First-principles data

Rb2Ba2CeO5 (C2) / r²SCAN / enthalpy of formation: -2.62 eV atom⁻¹
Li2MgH4 (I4/mmm) / r²SCAN / enthalpy of formation: -0.35 eV atom⁻¹
Rb5W2ReO12 (P2_1/m) / r²SCAN / enthalpy of formation: -2.24 eV atom⁻¹
Rh2BH (P6_3/mmc) / r²SCAN / enthalpy of formation: -0.21 eV atom⁻¹
K2InNbS4 (I-42m) / r2SCAN+rVV10 / enthalpy of formation: -1.17 eV atom⁻¹
ThRhSi2 (Cmcm) / PBEsol / enthalpy of formation: -1.03 eV atom⁻¹
Ba4N2HI (R-3m) / r2SCAN+rVV10 / enthalpy of formation: -1.01 eV atom⁻¹
KNa(NO2)2 (Fddd) / r²SCAN / enthalpy of formation: -0.96 eV atom⁻¹
1T-platinum ditelluride / r2SCAN+D4 / enthalpy of formation: -0.43 eV atom⁻¹; vs experiment: formation enthalpy -0.28 eV/atom (powder, 298.15 K, calorimetry)
Y2PtTe2 (R-3m) / r2SCAN+rVV10 / enthalpy of formation: -1.17 eV atom⁻¹
B2 CaCd / r²SCAN / enthalpy of formation: -0.37 eV atom⁻¹
WReC (P3m1) / r²SCAN / enthalpy of formation: 0.30 eV atom⁻¹
LaBiSe (P4/nmm) / r²SCAN / enthalpy of formation: -1.66 eV atom⁻¹
fluorite-type NbH2 (Fm-3m) / r2SCAN+rVV10 / enthalpy of formation: -0.29 eV atom⁻¹
PrAgSn (P63mc) / r²SCAN / enthalpy of formation: -0.69 eV atom⁻¹
RaVS3 (P6_3/mmc) / r²SCAN / enthalpy of formation: -1.61 eV atom⁻¹
NaAg(IO3)2 (P2_1/c) / r²SCAN / enthalpy of formation: -0.63 eV atom⁻¹
CuZn2GaS4 (I-4) / r²SCAN / enthalpy of formation: -0.84 eV atom⁻¹
Cs2AgSbCl6 double perovskite (Fm-3m) / HSE06+D3 / enthalpy of formation: -1.50 eV atom⁻¹
CsAuTe (P-6m2) / r2SCAN+rVV10 / enthalpy of formation: -0.77 eV atom⁻¹
BeAl2Te4 (I-4) / r2SCAN+rVV10 / enthalpy of formation: -0.51 eV atom⁻¹
Ca2SnCl6 (P-31m) / r2SCAN+rVV10 / enthalpy of formation: -2.24 eV atom⁻¹
ilmenite NaSbO3 (R-3) / r2SCAN+rVV10 / enthalpy of formation: -1.84 eV atom⁻¹
hexagonal zirconium monophosphide (P6_3/mmc) / r²SCAN / enthalpy of formation: -1.56 eV atom⁻¹
LuCoC (P4_2/mmc) / r2SCAN+rVV10 / enthalpy of formation: -0.40 eV atom⁻¹
Ta2Zn (I4/mmm), no spin / r²SCAN / enthalpy of formation: 0.10 eV atom⁻¹
LiAg2 (P-3m1) / r2SCAN+rVV10 / enthalpy of formation: -0.07 eV atom⁻¹
NaLuF4 (sodium lutetium tetrafluoride) (I4/mcm) / r²SCAN / enthalpy of formation: -3.94 eV atom⁻¹
MoPd3Cu2H (Pmm2) / r²SCAN / enthalpy of formation: -0.03 eV atom⁻¹
Ca3Sc5Al4 (P4/mmm) / PBEsol / enthalpy of formation: -0.26 eV atom⁻¹
HfNiP (Pnma) / r²SCAN / enthalpy of formation: -1.11 eV atom⁻¹
LiSi2P3 (Cc) / r²SCAN / enthalpy of formation: -0.37 eV atom⁻¹